{"formula": "Na₂O₄RbTa", "sg": "I-42m", "xc": "r²SCAN shifted to the HSE06 gap", "RI at 589 nm (polarization ⊥ c)": 1.69, "refractive index at 589 nm for light polarized along c": 1.70}
{"formula": "InPuSn2Cl8", "sg": "P-1", "xc": "r²SCAN+rVV10 shifted to the HSE06 gap", "refractive index nearly perpendicular to (100) at a wavelength of 589 nm": 1.95, "refractive index n at 29° from [010] (λ = 589 nm)": 1.98, "principal index of refraction at λ = 589 nm with vibration direction 23° from c": 2.02}
{"formula": "AuFrNpTe₃", "sg": "Cmcm", "xc": "r²SCAN+rVV10 shifted to the HSE06 gap", "refractive index along the a axis at 589 nm": 3.31, "index of refraction for b-polarized light (589 nm)": 2.74, "refractive index at 589 nm for light polarized along c": 3.03}
{"formula": "MgZn6V12O24", "sg": "P1", "xc": "r²SCAN+U shifted to the HSE06 gap", "index of refraction at 589 nm along a principal axis tilted 3° from a": 0.89, "refractive index n at 42° from [010] (λ = 589 nm)": 2.31, "principal index of refraction at λ = 589 nm with vibration direction 22° from c": 2.66}
{"formula": "ordered AlSb₀.₅As₀.₅", "sg": "P-4m2", "xc": "r²SCAN+rVV10 shifted to the HSE06 gap", "RI at 589 nm (polarization ⊥ c)": 3.36, "refractive index at 589 nm for light polarized along c": 3.39}
{"formula": "Ba₂O₆ReTl", "sg": "R-3", "xc": "r²SCAN shifted to the HSE06 gap", "RI at 589 nm (polarization ⊥ c)": 2.69, "refractive index at 589 nm for light polarized along c": 2.71}
{"formula": "BaCa₂F₇", "sg": "C2/m", "xc": "r²SCAN shifted to the HSE06 gap", "index of refraction at 589 nm along a principal axis tilted 28° from a": 0.88, "principal index of refraction at λ = 589 nm with vibration direction 37° from c": 1.05, "index of refraction for b-polarized light (589 nm)": 1.08}
{"formula": "AcF₇Rh", "sg": "P2₁", "xc": "r²SCAN shifted to the HSE06 gap", "refractive index at 589 nm nearly normal to the ab plane": 1.63, "refractive index n at 15° from [010] (λ = 589 nm)": 1.70, "index of refraction at 589 nm along a principal axis tilted 15° from a": 1.71}
{"formula": "Br₂Ce₂O₁₇Te₇", "sg": "P2/c", "xc": "r²SCAN shifted to the HSE06 gap", "n(589 nm) for E ⊥ bc": 2.25, "refractive index at 589 nm for light polarized along c": 2.28, "index of refraction for b-polarized light (589 nm)": 2.32}
{"formula": "NiO₄VZn", "sg": "Imma", "xc": "r²SCAN+U shifted to the HSE06 gap", "refractive index along the a axis at 589 nm": 2.18, "index of refraction for b-polarized light (589 nm)": 2.28, "refractive index at 589 nm for light polarized along c": 2.54}
{"formula": "K2PuBr4Cl2", "sg": "C2/m", "xc": "r²SCAN+rVV10 shifted to the HSE06 gap", "refractive index nearly perpendicular to (100) at a wavelength of 589 nm": 1.85, "index of refraction for b-polarized light (589 nm)": 1.91, "principal index of refraction at λ = 589 nm with vibration direction 3° from c": 1.98}
{"formula": "α-copper(II) iodate", "observed": "refractive index = 1.88 (α, single crystal, at 589 nm, least principal value)", "xc": "r²SCAN shifted to the HSE06 gap", "index of refraction for b-polarized light (589 nm)": 1.90, "principal index of refraction at λ = 589 nm with vibration direction 30° from c": 2.08, "index of refraction at 589 nm along a principal axis tilted 37° from a": 2.13}
{"formula": "C₇H₁₆N₂O", "sg": "P2₁2₁2", "xc": "r²SCAN+rVV10 shifted to the HSE06 gap", "refractive index along the a axis at 589 nm": 1.57, "index of refraction for b-polarized light (589 nm)": 1.57, "refractive index at 589 nm for light polarized along c": 1.61}
{"formula": "Se₃TaTl", "sg": "Pnma", "xc": "r²SCAN+rVV10 shifted to the HSE06 gap", "refractive index along the a axis at 589 nm": 3.64, "index of refraction for b-polarized light (589 nm)": 2.84, "refractive index at 589 nm for light polarized along c": 4.03}
{"formula": "AsBr₅Cs₂", "sg": "I4mm", "xc": "r²SCAN+rVV10 shifted to the HSE06 gap", "RI at 589 nm (polarization ⊥ c)": 2.14, "refractive index at 589 nm for light polarized along c": 1.87}
{"formula": "CsF₆MoSr", "sg": "Imma", "xc": "r²SCAN+U shifted to the HSE06 gap", "refractive index along the a axis at 589 nm": 1.53, "index of refraction for b-polarized light (589 nm)": 1.55, "refractive index at 589 nm for light polarized along c": 1.55}
{"formula": "α-lithium gallate", "observed": "LiGaO2 (Pna21): refractive index = 1.7534 (single crystal, at 470 nm, least principal value), refractive index = 1.7626 (single crystal, at 580 nm, middle principal value)", "xc": "r²SCAN shifted to the HSE06 gap", "RI at 589 nm (polarization ⊥ c)": 1.86, "refractive index at 589 nm for light polarized along c": 1.80}
{"formula": "PZT 60/40", "sg": "R3m", "observed": "PbZr0.6Ti0.4O3 (alloy, R3m): refractive index = 2.45 (film, at 800 nm, ellipsometry)", "xc": "r²SCAN shifted to the HSE06 gap", "RI at 589 nm (polarization ⊥ c)": 2.47, "refractive index at 589 nm for light polarized along c": 2.39}
{"formula": "B-Ta2O5", "sg": "C2/c", "observed": "Ta2O5 (phase not stated): refractive index = 2.28 (at 400 nm)", "xc": "r²SCAN shifted to the HSE06 gap", "index of refraction at 589 nm along a principal axis tilted 39° from a": 2.17, "index of refraction for b-polarized light (589 nm)": 2.22, "principal index of refraction at λ = 589 nm with vibration direction 25° from c": 2.32}
{"formula": "CaSO4", "sg": "Pmn21", "observed": "CaSO4 (P6222): refractive index = 1.505 (at 589 nm, in the basal plane, uniaxial form); CaSO4 (γ (soluble anhydrite), P6222): refractive index = 1.546 (at 589 nm, along c)", "xc": "r²SCAN shifted to the HSE06 gap", "refractive index along the a axis at 589 nm": 1.62, "index of refraction for b-polarized light (589 nm)": 1.64, "refractive index at 589 nm for light polarized along c": 1.63}
{"formula": "C12H9FOS2", "sg": "P21", "xc": "r²SCAN+rVV10 shifted to the HSE06 gap", "index of refraction at 589 nm along a principal axis tilted 35° from a": 1.84, "index of refraction for b-polarized light (589 nm)": 1.88, "principal index of refraction at λ = 589 nm with vibration direction 28° from c": 2.19}
{"formula": "C4H7N5O", "sg": "P-1", "xc": "r²SCAN+rVV10 shifted to the HSE06 gap", "refractive index n at 42° from [010] (λ = 589 nm)": 1.50, "refractive index n at 54° from [010] (λ = 589 nm)": 1.83, "principal index of refraction at λ = 589 nm with vibration direction 48° from c": 1.98}
{"formula": "Al₃BC", "sg": "P6₃/mmc", "xc": "r²SCAN shifted to the HSE06 gap", "RI at 589 nm (polarization ⊥ c)": 3.32, "refractive index at 589 nm for light polarized along c": 3.98}
{"formula": "SrBi2SnO6", "sg": "R3", "xc": "r²SCAN shifted to the HSE06 gap + spin-orbit coupling", "RI at 589 nm (polarization ⊥ c)": 2.41, "refractive index at 589 nm for light polarized along c": 2.33}
{"formula": "barium manganate", "sg": "P2₁2₁2₁", "xc": "r²SCAN+U shifted to the HSE06 gap", "refractive index along the a axis at 589 nm": 1.98, "index of refraction for b-polarized light (589 nm)": 1.37, "refractive index at 589 nm for light polarized along c": 1.80}
{"formula": "BaO₈SrW₂", "sg": "I-4m2", "xc": "r²SCAN shifted to the HSE06 gap", "RI at 589 nm (polarization ⊥ c)": 1.79, "refractive index at 589 nm for light polarized along c": 1.88}
{"formula": "O₇RuY₃", "sg": "C222₁", "xc": "r²SCAN shifted to the HSE06 gap", "refractive index along the a axis at 589 nm": 2.43, "index of refraction for b-polarized light (589 nm)": 2.43, "refractive index at 589 nm for light polarized along c": 2.37}
{"formula": "Cu₂Fe₂Ge₄O₁₃", "sg": "P2₁/m", "xc": "r²SCAN+U shifted to the HSE06 gap", "index of refraction for b-polarized light (589 nm)": 1.89, "refractive index along the a axis at 589 nm": 1.89, "index of refraction at 589 nm for light polarized perpendicular to the ab-plane": 2.02}
{"formula": "trifluorosulfonium tetrafluoroborate", "sg": "Pnma", "xc": "r²SCAN+rVV10 shifted to the HSE06 gap", "refractive index along the a axis at 589 nm": 1.41, "index of refraction for b-polarized light (589 nm)": 1.47, "refractive index at 589 nm for light polarized along c": 1.48}
{"formula": "LiAg4F7", "sg": "P1", "xc": "r²SCAN shifted to the HSE06 gap", "refractive index n at 49° from [010] (λ = 589 nm)": 1.49, "principal index of refraction at λ = 589 nm with vibration direction 37° from c": 3.19, "refractive index n at 41° from [010] (λ = 589 nm)": 5.01}
{"formula": "Sr2CaNpO6", "sg": "P21/c", "xc": "r²SCAN shifted to the HSE06 gap", "principal index of refraction at λ = 589 nm with vibration direction 15° from c": 1.94, "index of refraction for b-polarized light (589 nm)": 1.95, "index of refraction at 589 nm along a principal axis tilted 20° from a": 1.96}
{"formula": "RbSn", "sg": "I4₁/acd", "xc": "r²SCAN shifted to the HSE06 gap", "RI at 589 nm (polarization ⊥ c)": 4.25, "refractive index at 589 nm for light polarized along c": 4.30}